Computed values

Calculations on MgSnO2 (P4mm) with HSE06@PBE yield a calculated smallest direct gap of 2.790 eV.

With PBEsol, we obtain for Pb$_3$SnTi$_2$O$_9$ (lead tin titanium oxide) (Cmmm) a calculated smallest direct gap of 2.383 eV.

With HSE06, we obtain for SnO$_2$ (tin oxide) (P3$_2$21) a calculated smallest direct gap of 3.359 eV. In experiments on SnO2 (P42/mnm), the band gap is 3.54 eV.

Calculations on thortveitite-type In$_2$Ge$_2$O$_7$ (at 7.5 GPa) with HSE06@PBE yield a calculated smallest direct gap of 3.878 eV. In experiments on In2Ge2O7 (C2/m) at ambient pressure, the band gap is 4.43 eV.

With HSE06, we obtain for ZrSc$_2$N$_2$S$_2$ (P-6m2) (on the lattice of Lu2ZrN2S2) a calculated smallest direct gap of 1.942 eV.

Calculations on alpha-cristobalite SiO2 (P41212) (+1.12% shear strain between [110] and [001]) with HSE06@PBE yield a calculated smallest direct gap of 7.404 eV. Experimentally, unstrained SiO2 (P42/mnm) has an optical gap of 8.75 eV (single crystal, 290 K, optical absorption threshold).

With HSE06, we obtain for ordered Ge$_{0.5}$Si$_{0.5}$O$_2$ (Cmmm) (on the lattice of SnSiO4) a calculated smallest direct gap of 2.600 eV.

Calculations on a sheet of Ge2SbScSe5 (-2% biaxial strain in its plane) with r2SCAN yield a calculated smallest direct gap of 0.850 eV.

Calculations on AlInPAs (R3m) with PBE0 yield a calculated smallest direct gap of 2.221 eV.

With HSE06@PBE, we obtain for Zn$_2$CdO$_3$ (zinc cadmium oxide) (Cmc2$_1$) (+3% biaxial strain in the (001) plane, other dimensions held) a calculated smallest direct gap of 1.754 eV.

Calculations on Ba$_2$PbSnCl$_8$ (barium lead tin chloride) (P4mm) with HSE06@PBE yield a calculated smallest direct gap of 4.012 eV.

With HSE06@PBE, we obtain for wurtzite BeTe (P63mc) a calculated smallest direct gap of 3.488 eV. In the lab, BeTe (F-43m) shows a smallest direct gap of 4.1 eV (298 K).

Calculations on B2 LiBr with GW (G₀W₀@PBE) yield a calculated smallest direct gap of 5.517 eV. In the lab, LiBr (Fm-3m) shows a band gap of 7.6 eV.

Calculations on CdInGaSe$_4$ (cadmium indium gallium selenide) (I-4) (-4.5% biaxial strain in the (110) plane, other dimensions held) with HSE06@PBE yield a calculated smallest direct gap of 1.845 eV.

With HSE06, we obtain for KRbH$_4$N$_2$ (Pm) (+1.5% uniaxial strain along [100], other dimensions held) a calculated smallest direct gap of 3.698 eV.

With GFN1-xTB (tight binding), we obtain for a free-standing 2D crystal of MoW$_2$S$_3$Se$_3$ (+1% biaxial strain in its plane) a calculated smallest direct gap of 1.719 eV.

Calculations on cubic BiLi$_3$ (Fm-3m) (-0.75% uniaxial strain along [111]) with PBEsol0 yield a calculated smallest direct gap of 2.273 eV.

Calculations on Ga$_3$B$_2$N$_5$ (I-4m2) with HSE06 yield a calculated smallest direct gap of 4.337 eV.

Calculations on Sc2GeSiO7 (Cm) with optB88-vdW yield a calculated smallest direct gap of 4.647 eV.

Calculations on ZrHfGe$_4$Si$_2$O$_{16}$ (C2/m) (-0.75% biaxial strain in the (001) plane) with HSE06@PBE yield a calculated smallest direct gap of 3.723 eV.

With HSE06@PBE, we obtain for KAgBr2 (P-3m1) a calculated smallest direct gap of 3.677 eV.

With PBEsol0, we obtain for YLuAl2O6 (I-42m, no. 121) a calculated smallest direct gap of 6.122 eV.

Calculations on B$_2$NAs (P-4m2) (-1.5% uniaxial strain along [001], other dimensions held) with SCAN (remark: doubtful: the gap is so narrow that the bands may be crossed or inverted) yield a calculated smallest direct gap of 0.047 eV.

Calculations on Mg$_3$Al$_2$N$_4$ (magnesium aluminum nitride) (C2/c) with HSE06@PBE yield a calculated smallest direct gap of 3.902 eV.